Simulation summary

TaO(PO4) [Cc] was studied in DFT (r2SCAN) (remark: without LO-TO splitting), where its top zone-centre optical mode equals 1171 cm⁻¹.
rhombohedral SrBaO2 [R-3m] was studied in DFT (r2SCAN), where its crystallographic density D_x equals 5.57 g/cm^3, its formation energy with respect to competing phases equals 23 meV/atom and its cohesive energy equals 5.22 eV per atom.
Within DFT (r2SCAN), tetragonal BaNaP [P4/nmm] is found to have a crystallographic density D_x of 3.72 g/cm^3, a formation energy with respect to competing phases of 21 meV/atom and a cohesive energy of 3.13 eV per atom.
Within DFT (r2SCAN), rhombohedral NbTiC [R3m] is found to have a formation energy of -0.62 eV per atom.
Nb3TeBr7 [P3m1] was studied in r2SCAN+rVV10 with independent particles and G0W0's gap, where absorption reaches 1 per μm, where its photon energy at which the absorption coefficient reaches 1 μm⁻¹ equals 1.48 eV.
Within hybrid DFT (HSE06), tetragonal strontium zinc oxide [P4/mmm] is found to have a calculated minimum vertical gap between the valence and conduction bands of 1.03 eV, a crystallographic density D_x of 5.55 g/cm^3 and a formation energy with respect to competing phases of 176 meV/atom. In experiments on SrZnO2 (Pnma), the band gap is 3.95 eV (nanostructure, optical absorption edge).
rhombohedral AlAu7AgCu2O2 [R3m] was studied in r2SCAN+rVV10, where its calculated energy gap equals 0.00 eV.
Within DFT (r2SCAN), tetragonal Nb2Rb3O6 [I4/mmm] is found to have a V/N of 17.1 Å³ per atom.
Within DFT (r2SCAN), orthorhombic Sr3CN2F4 [Cmmm] is found to have a formation energy of -2.85 eV per atom.
Within DFT (r2SCAN), rhombohedral WMnN2 [R3m] is found to have a formation energy of -0.63 eV per atom.
Within r2SCAN+rVV10, cubic cadmium aluminum selenide [Fd-3m] is found to have a crystallographic density D_x of 5.05 g/cm^3, a formation energy with respect to competing phases of 40 meV/atom and a cohesive energy of 3.72 eV per atom. Measurements on it find a density of 5.13 g/cm³ (spinel, calculated from X-ray cell; phase made at 4.5 GPa and 400 C).
Within phonons alone in r2SCAN, at 300 K, tetragonal Al4Ni2Li [I4_1/amd] is found to have an electron MFP at 300 K from r²SCAN of 15.0 nm.
orthorhombic GaNiY [Pnma] was studied in DFT (r2SCAN), where its calculated energy gap equals 0.00 eV.
Within DFT (r2SCAN), Ru3RhB6 [P3m1] is found to have a formation energy of -0.31 eV per atom.
tetragonal Ga2ZnSiP4 [I-42m] was studied in r2SCAN, of the electrons alone, at long wavelengths, where its birefringence Δn equals 0.008 and its refr. index equals 3.069.
Within r2SCAN+D4, Ti2O3(C2O4) [C2/m] is found to have a formation energy of -2.33 eV per atom.